Simulation summary

| crystal | space group | system | theory | remark | result | observed |
|---|---|---|---|---|---|---|
| YTiB4 | Immm | - | SevenNet-0 (machine-learned potential) | - | isotropic shear modulus μ (Hill approximation) 123.8 GPa; aggregate Young's modulus Y (VRH) 303.6 GPa; Hill-averaged Poisson ratio 0.226; polycrystalline longitudinal sound velocity 8.455 km s⁻¹; vt (polycrystal) 5.032 km s⁻¹; θD^el 765.1 K | - |
| La4PAsSb2 | P2/m, monoclinic | -0.5% axial strain in the [001] direction | r²SCAN | - | distance from As to its farthest first-shell neighbor 3.113 Å; mean ε_trans 0.147 % | - |
| W2TiCN2 | P3m1, trigonal | - | mBEEF | doubtful: it includes the strain energy of another functional's geometry | formation energy from the elements -0.52 eV atom⁻¹ | - |
| L12 AgPt3 | Pm-3m, cubic | -1% axial strain in the [110] direction | optB88-vdW | - | atomic volume 16.1 Å³/atom | unstrained AgPt3 (Pm-3m): volume 14.83 Å³/atom (diffraction) |
| B3NP2 | Imm2 | +1.2% uniaxial strain along [001] | PBEsol | - | strain energy Es 1.591 meV/atom; uniaxial stress (+ tensile, − compressive) 4.562 GPa | - |
| Al4N2PAs | I-42m, tetragonal | - | r²SCAN | - | formation energy from the elements -0.79 eV atom⁻¹ | - |
| ZnIrBa2N | P4/mmm, tetragonal | -1% axial strain in the [110] direction | HSE06 | - | computed energy band gap 0.00 eV | - |
| AlGaCu2Se2S2 | P1, triclinic | - | RS-DDH | - | computed energy band gap 2.09 eV | - |
| BaSe | P63/mmc, hexagonal | - | HSE06 | - | computed minimum vertical band gap 2.880 eV | BaSe (NaCl structure, Fm-3m): smallest direct gap 3.66 eV (2 K, at X) |
| ZrNb3C2N2 | P4/mmm | - | PET-OMat-S (machine-learned potential) | - | lowest ω_opt(Γ) (< 0 if imaginary) -115.9 cm-1 | - |
| CsRbSn2O3 | R-3m | -1.6% biaxial strain in the (10-10) plane | PET-OMAD-S (machine-learned potential) | - | lowest ω_opt(Γ) (< 0 if imaginary) 50.01 cm-1 | - |
| K2N2F | C2/m | - | r²SCAN | - | lattice constant a 6.946 Å; unit-cell edge length b 3.781 Å; lattice constant c 7.548 Å; ρ 2.271 g/cm^3; nearest-neighbor distance averaged over all atoms 2.065 Å; average distance between K and its 8 nearest neighbours 2.820 Å | - |
| AlCuNiTa | F-43m, cubic | - | SCAN | - | average DOS within approximately ±0.2 eV of the Fermi level 0.428 states/eV per atom; ⟨vF⟩ 4.788 10⁵ m/s | - |
| GaTiSc2C | P4/mmm, tetragonal | - | PBEsol | - | elastic stiffness c33 309.4 GPa; elastic stiffness c44 91.10 GPa; Hill-averaged Poisson ratio 0.184; polycrystalline longitudinal sound velocity 7.522 km s⁻¹; vt (polycrystal) 4.679 km s⁻¹; θD^el 607.5 K | - |
| Al2GaPAs2 | P3m1, trigonal | +2.4% (0001) biaxial strain | ωB97X | - | computed minimum vertical band gap 6.226 eV; strain energy Es 14.14 meV/atom; mean in-plane normal stress in the tension-positive convention 4.466 GPa | - |
| Ni7Hg | Fm-3m | - | SCAN | - | average DOS within approximately ±0.2 eV of the Fermi level 1.065 states/eV per atom; spin polarization near the Fermi level -71.47 %; largest atomic spin magnetic moment 0.834 Bohr magnetons | - |